Computed values

At the HSE06+D3 level, hexagonal HfClI₃ in P6₃mc shows a theoretical energy band gap of 4.13 eV.
According to r²SCAN, gamma-lithium phosphate has a min. optical phonon freq. at Γ (imag. as negative) of 94.50 cm⁻¹.
At the GGA-PBEsol level, Zn2SSe in Cm shows a shortest Zn–X distance (X any atom) of 2.319 Å.
At the MACE-MPA-0 (machine-learned potential) level, tetragonal KYNb₂O₆ in I4̄2m shows a cell volume per atom of 12.9 Å^3/atom.
According to r2SCAN+D3(BJ), F in P21/c (remark: doubtful: it relaxed to a cell whose proportions differ from the given one's by over 8%) has a cell volume per atom of 13.2 Å^3/atom.
According to r2SCAN+D3(BJ), monoclinic In₂Ga₂SSe₃ in Pm ((001)-plane biaxial strain: -2.4%) has a directionally averaged hole effective mass (harmonic mean) of 0.360 m₀, an elastic strain energy of 10.41 meV per atom and an average in-plane stress (tensile positive) of -2.703 GPa.
At the r2SCAN+D3(BJ) level, MgIn2S4 in P63mc (+0.5% uniaxial strain along [1-100]) shows an elastic strain energy of 0.104 meV per atom and a σ (uniaxial, tension positive) of 0.292 GPa.
According to GGA-PBEsol, MgIrRuCoC in Pmmm has an electronic density of states near the Fermi level (within about 0.2 eV) of 0.700 states/eV per atom, a G_VRH of 140.9 GPa, a Young's modulus (Voigt–Reuss–Hill average) of 354.3 GPa, a Hill-averaged Poisson ratio of 0.258, a speed of sound (longitudinal, polycrystalline) of 6.371 km s⁻¹ and a shear sound speed (polycrystalline) of 3.641 km s⁻¹.
At the GGA-PBEsol level, tetragonal Ta₈V in I4/mmm shows a cell volume per atom of 17.2 Å^3/atom.
At the r²SCAN level, tetragonal CeCu₂Si₂ in I4/mmm shows a cell volume per atom of 16.1 Å^3/atom. As measured, it has a volume of 16.59 Å³/atom (198 K, diffraction).
According to WC, cubic vanadium monoxide in F4̄3m (remark: not the ground state) has a total magnetic moment per atom of 0.98 Bohr magnetons per atom.
At the PBE0 level, monoclinic C₁₆H₆N₄O₄ in P2₁ (under an applied pressure of 4.5 GPa) shows a theoretical energy band gap of 2.37 eV.
At the r2SCAN+SOC level, orthorhombic Ti₂Ru₇ in Fmmm (+0.5% axial strain in the [001] direction) shows a theoretical energy band gap of 0.00 eV.
According to HSE06+D3, triclinic C₄Br₄S₃ in P1̄ ((010)-plane biaxial strain: -1.5%) has a cell volume per atom of 24.6 Å^3/atom.
At the LDA level, orthorhombic copper cadmium tin selenide in Aem2 shows an electronic density of states near the Fermi level (within about 0.4 eV) of 0.320 states/eV per atom.
According to SevenNet-0 (machine-learned potential), tetragonal Cu₂InBO₄ in I4̄ (remark: without LO-TO splitting) has a maximum zone-center phonon frequency (no LO-TO splitting) of 813 cm⁻¹.
According to GGA-PBEsol, Ta2RuCo3 in R-3m has a cell volume per atom of 12.9 Å^3/atom.
According to LAK, monoclinic Na₂ScTiSe₄ in P2/m (remark: doubtful) has an electronic density of states near the Fermi level (within about 0.2 eV) of 0.413 states/eV per atom.
At the GGA-PBEsol level, HfZrSnSe6 in P3m1 shows an a-axis lattice constant of 4.685 Å, a cell parameter along the c axis of 11.54 Å, a crystallographic density Dx of 6.528 g/cm3, a mean NN distance of 2.729 Å, a shortest Zr nearest-neighbour distance of 2.625 Å and a maximum distance from Zr to its first-shell neighbors of 2.906 Å.
At the r²SCAN level, rhombohedral Au₄In₃Sn₃Sb₂ in R3m ((0001)-plane biaxial strain: +0.5%) shows an electronic density of states near the Fermi level (within about 0.4 eV) of 0.410 states/eV per atom, an elastic strain energy of 0.210 meV per atom and an average in-plane stress (tensile positive) of 0.194 GPa.
At the PET-OMAD-S (machine-learned potential) level, rhombohedral In₂Pb₅ in R3̄m shows a formation energy from the elements of 0.03 eV atom⁻¹.
At the GGA-PBEsol level, hexagonal ZnAuSb in P6₃mc ((0001) in-plane biaxial strain of +3%, no out-of-plane cell relaxation) shows a mean NN distance of 2.644 Å, a shortest Zn nearest-neighbour distance of 2.590 Å and a maximum distance from Zn to its first-shell neighbors of 2.590 Å.
At the HSE level, monoclinic YWN₃ in C2/c (under an applied pressure of 7.5 GPa) shows a theoretical energy band gap of 3.45 eV.
According to LDA, Sn3Te4 in C2/m has an electronic density of states near the Fermi level (within about 0.2 eV) of 0.548 states/eV per atom.
At the r²SCAN level, monoclinic BaAuAg in C2/m (-1.5% axial strain in the [100] direction) shows an electronic density of states near the Fermi level (within about 0.2 eV) of 0.373 states/eV per atom, an elastic strain energy of 0.998 meV per atom and a σ (uniaxial, tension positive) of -0.755 GPa.
According to TPSS, trigonal Ga₂PAs in P3̄m1 (remark: doubtful: it includes the strain energy of another functional's geometry) has a formation energy from the elements of -0.02 eV atom⁻¹.
According to GGA-PBEsol, orthorhombic NbCu₂ in Immm (remark: without LO-TO splitting) has a maximum zone-center phonon frequency (no LO-TO splitting) of 232 cm⁻¹.
At the r²SCAN level, trigonal GaSnO₃ in P3̄1m shows a crystallographic density Dx of 5.315 g/cm3, a mean NN distance of 1.979 Å, an a-axis lattice constant of 5.122 Å, a cell parameter along the c axis of 6.503 Å and a mean Ga-site bond distance (CN = 6) of 1.978 Å.
According to GGA-PBEsol, rhombohedral Zr₃Si₃N₈ in R3 has a directionally averaged hole effective mass (harmonic mean) of 1.461 m₀.
According to r2SCAN-L, SrCa3Ge6 in Pm has an electronic density of states near the Fermi level (within about 0.2 eV) of 0.208 states/eV per atom.
According to GGA-PBEsol, trigonal MgZn₃SeTe₃ in P3m1 has a B0 of 48 GPa.
According to AM05, cubic Sr₃SnS in Pm3̄m has a speed of sound (longitudinal, polycrystalline) of 4.078 km s⁻¹, a shear sound speed (polycrystalline) of 2.462 km s⁻¹ and a ΘD (elastic) of 247.2 K.